Calculated properties

Ba6MgIn2 (C2/m) / r2SCAN / volume: 48.4 Å³/atom
AgIrPd2Sc4 (R-3m) / r2SCAN / volume: 18.0 Å³/atom
La2MgY6 (Pnnm) / r2SCAN / volume: 32.9 Å³/atom
CsF2Tl (C2/m) / r2SCAN / volume: 25.0 Å³/atom
Cd2PbSiAs4 (I-4) / r²SCAN+rVV10 / volume: 26.5 Å³/atom
Ba2Fe11Ge2O22 (P-3m1) / r²SCAN+U / volume: 11.5 Å³/atom
Mo2O9SbTb (C2/c) / r2SCAN / volume: 15.7 Å³/atom
Sc2AgSi3 (Fmmm) / r2SCAN / volume: 17.6 Å³/atom
K2TaNbO6 (P4mm) / r2SCAN / volume: 12.8 Å³/atom
MgRhTe (F-43m) / r2SCAN / volume: 20.0 Å³/atom
Ga8Mg2Ni (P4/mmm) / r2SCAN / volume: 16.8 Å³/atom
Nb2O9Sr4 (P1) / r2SCAN / volume: 14.4 Å³/atom
Sr3Hg2 (P4/mbm) / r2SCAN / volume: 36.4 Å³/atom
LiO3Ta (P4mm) / r2SCAN / volume: 12.3 Å³/atom; vs observed: LiO3Ta (R3c): volume = 10.57 Å³/atom (293 K, diffraction)
CHCl3 (Pnma) / r²SCAN+rVV10 / volume: 19.4 Å³/atom; vs observed: volume = 20.42 Å³/atom (120 K, diffraction)
CmSi3N5 (P212121) / r2SCAN / volume: 11.6 Å³/atom
PaIrS4 (Cccm) / r2SCAN / volume: 22.3 Å³/atom
LaPt5Sb (R-3) / r2SCAN / volume: 18.8 Å³/atom
C10H15N5O2 (P-1) / r²SCAN+rVV10 / volume: 8.5 Å³/atom
B2Ba2Fe2MgO18P4 (P-1) / r²SCAN+U / volume: 12.2 Å³/atom
Br2Fr3I (P-3m1) / r²SCAN+rVV10 / volume: 53.0 Å³/atom
IrPtZn4Si2 (P-6m2) / r2SCAN / volume: 14.8 Å³/atom
Pd7SnP2 (I4/mmm) / r2SCAN / volume: 15.5 Å³/atom
AgLa2Rh (P21/m) / r2SCAN / volume: 26.6 Å³/atom
PdPtSn2 (P21/m) / r2SCAN / volume: 19.4 Å³/atom
Co5Sc12Te (Immm) / r2SCAN / volume: 19.5 Å³/atom
NbNi2Pt8 (C2/m) / r2SCAN / volume: 14.8 Å³/atom
Br8IrZn2 (C2/m) / r²SCAN+rVV10 / volume: 26.4 Å³/atom
C30H44N2O4 (P-1) / r²SCAN+rVV10 / volume: 8.1 Å³/atom
Br4HK5 (I4/mmm) / r²SCAN+rVV10 / volume: 33.4 Å³/atom
HMgP (C2) / r2SCAN / volume: 17.4 Å³/atom
InMgTi (Pmmn) / r2SCAN / volume: 20.2 Å³/atom